Simulation summary

Ga₄S₃Te₃ in No. 12, at 3 GPa by r²SCAN+D3(BJ) => lattice constant a 18.37 Å, lattice constant b 3.644 Å, lattice constant c 6.667 Å, density 5.720 g/cm³, mean distance to the nearest neighbour 2.452 Å, mean distance from the Ga site to its 6 nearest neighbours 2.681 Å
Si₃GeSn₂ in No. 119, at 2 GPa by DFT (PBEsol) => lattice constant a 4.092 Å, lattice constant c 17.40 Å, density 4.494 g/cm³, mean distance to the nearest neighbour 2.488 Å, shortest distance from Ge to its first shell of neighbours 2.429 Å, longest distance from Ge to its first shell of neighbours 2.429 Å
tantalum niobium nitride TaNbN₂ in No. 40 by DFT (PBE) => lattice constant a 5.783 Å, lattice constant b 5.911 Å, lattice constant c 10.24 Å, density 11.46 g/cm³, mean distance to the nearest neighbour 2.229 Å, shortest distance from Ta to its first shell of neighbours 2.224 Å
LiInO2 in I41/amd by DFT (PBEsol) => lattice constant a 4.339 Å, lattice constant c 9.269 Å, density 5.852 g/cm³, mean distance to the nearest neighbour 2.174 Å, shortest distance from O to its first shell of neighbours 2.174 Å, longest distance from O to its first shell of neighbours 2.179 Å [experiment: a = 4.312, c = 9.342 Å (single crystal, diffraction)]
Tb3Co4P4 in Pmmm by DFT (PBE) => lattice constant a 3.825 Å, lattice constant b 3.861 Å, lattice constant c 11.52 Å
GdV₆Ge₄Si₂ in No. 191 by PBE+U => lattice constant a 5.248 Å, lattice constant c 8.382 Å
molybdenum iron boride MoFeB in No. 69 by DFT (PBE) => lattice constant a 4.542 Å, lattice constant b 7.490 Å, lattice constant c 7.654 Å, density 8.296 g/cm³, mean distance to the nearest neighbour 2.276 Å, shortest distance from Fe to its first shell of neighbours 2.259 Å
CuPt-ordered Ga₂PAs, -1% biaxial strain in the (0001) plane by DFT (PBEsol) => lattice constant a 3.883 Å, lattice constant c 19.31 Å, density 4.847 g/cm³, mean distance to the nearest neighbour 2.370 Å, shortest distance from Ga to its first shell of neighbours 2.352 Å, longest distance from Ga to its first shell of neighbours 2.446 Å
copper indium iodide CuInI₄ in No. 10 by PBE+D3(BJ) => lattice constant a 6.646 Å, lattice constant b 4.121 Å, lattice constant c 7.090 Å, density 5.866 g/cm³, mean distance to the nearest neighbour 2.864 Å, β of the conventional cell 90.38 °
Al4As3Sb in R3m, -1% biaxial strain in the (0001) plane by DFT (PBE) => lattice constant a 4.100 Å, lattice constant c 40.84 Å, density 3.808 g/cm³, mean distance to the nearest neighbour 2.500 Å, shortest distance from Sb to its first shell of neighbours 2.597 Å, longest distance from Sb to its first shell of neighbours 2.679 Å
InSi₂VO₈ in No. 119 by DFT (PBE) => lattice constant a 6.470 Å, lattice constant c 5.976 Å, density 4.646 g/cm³, mean distance to the nearest neighbour 1.711 Å
tungsten molybdenum oxide W₃MoO₁₂ in No. 123, at 9 GPa by DFT-LDA => lattice constant a 7.488 Å, lattice constant c 3.744 Å, density 6.639 g/cm³, mean distance to the nearest neighbour 1.870 Å, shortest distance from Mo to its first shell of neighbours 1.865 Å, longest distance from Mo to its first shell of neighbours 1.872 Å
Ge₂SiN₄ in No. 6 by DFT (PBEsol) => lattice constant a 7.903 Å, lattice constant b 3.026 Å, lattice constant c 7.913 Å, density 4.640 g/cm³, mean distance to the nearest neighbour 1.785 Å, β of the conventional cell 119.8 °
Cs₃BiSbBr₉ in No. 156, -1.2% uniaxial strain along [1-100] by DFT (PBE) => lattice constant a 8.119 Å, lattice constant c 10.05 Å, density 4.161 g/cm³, mean distance to the nearest neighbour 3.062 Å, shortest distance from Bi to its first shell of neighbours 2.777 Å, longest distance from Bi to its first shell of neighbours 2.997 Å
tungsten molybdenum nitride WMoN₂ in No. 164, +1.5% uniaxial strain along [0001] by DFT (PBE) => lattice constant a 2.846 Å, lattice constant c 5.838 Å, density 12.48 g/cm³, mean distance to the nearest neighbour 2.195 Å, shortest distance from Mo to its first shell of neighbours 2.203 Å, longest distance from Mo to its first shell of neighbours 2.203 Å
vanadium cobalt tin silicide V₄Co₄SnSi₃ in No. 215 by DFT (PBE) => lattice constant a 5.518 Å, density 6.349 g/cm³, mean distance to the nearest neighbour 2.362 Å
zirconium hafnium tantalum germanide Zr₂HfTaGe₄ in No. 47 by DFT (PBE) => lattice constant a 3.896 Å, lattice constant b 4.974 Å, lattice constant c 7.682 Å, density 9.286 g/cm³, mean distance to the nearest neighbour 2.726 Å, shortest distance from Zr to its first shell of neighbours 2.727 Å
Lu2Ge2O5 in P-3m1, at 6 GPa by DFT (PBE) => lattice constant a 3.361 Å, mean distance to the nearest neighbour 2.244 Å, shortest distance from Ge to its first shell of neighbours 2.363 Å, longest distance from Ge to its first shell of neighbours 2.388 Å
K₂Au₂I₃Cl₃ in No. 42 by DFT (PBE) => lattice constant a 11.42 Å, lattice constant b 11.50 Å, lattice constant c 11.63 Å, density 4.173 g/cm³, mean distance to the nearest neighbour 2.673 Å
PbZnTe2 in R-3m, at 4 GPa by r2SCAN meta-GGA => lattice constant a 4.190 Å, lattice constant c 21.21 Å, density 8.153 g/cm³, mean distance to the nearest neighbour 2.926 Å, shortest distance from Zn to its first shell of neighbours 2.847 Å, longest distance from Zn to its first shell of neighbours 2.847 Å
sodium copper oxide NaCu₃O₂ in No. 166, at 5 GPa by DFT (PBEsol) => lattice constant a 5.928 Å, lattice constant c 7.989 Å, density 5.033 g/cm³, mean distance to the nearest neighbour 1.850 Å, shortest distance from Na to its first shell of neighbours 2.117 Å, longest distance from Na to its first shell of neighbours 2.117 Å
InF3 in P-3m1, at 12 GPa by DFT (PBEsol) => lattice constant a 3.640 Å, lattice constant c 4.050 Å, density 6.139 g/cm³, mean distance to the nearest neighbour 2.103 Å [experiment: InF3 (hexagonal, R-3c) at ambient pressure: density 4.39 g/cm³ (298 K)]
vacancy-ordered double perovskite cesium hexachlorogermanate in No. 225 by DFT (PBE) => lattice constant a 10.58 Å, density 3.090 g/cm³, mean distance to the nearest neighbour 2.653 Å [experiment: a = 10.2 Å (cubic), density 3.45 g/cm³ ((NH4)2PtCl6 type, single crystal)]
tungsten vanadium chromium nitride W₂VCrN₄ in No. 25, +1% uniaxial strain along [100] by DFT (PBE) => lattice constant a 2.833 Å, lattice constant b 11.07 Å, lattice constant c 4.822 Å, density 11.56 g/cm³, mean distance to the nearest neighbour 2.110 Å, shortest distance from N to its first shell of neighbours 2.072 Å